Task: estimate the rev-vdW-DF2 result for Cu2ZnSnS4 (space group P4mm).
Answer: V/N 20.6 Å3/atom
Experimentally, Cu2ZnSnS4 (I-4) has a volume of 20.02 Å³/atom (293 K, diffraction).

Q: What does DFT-PBE give for hexagonal ordered Ti0.5Zr0.5N (space group P-6m2, #187)?
A: The V/N is 11.0 Å3/atom.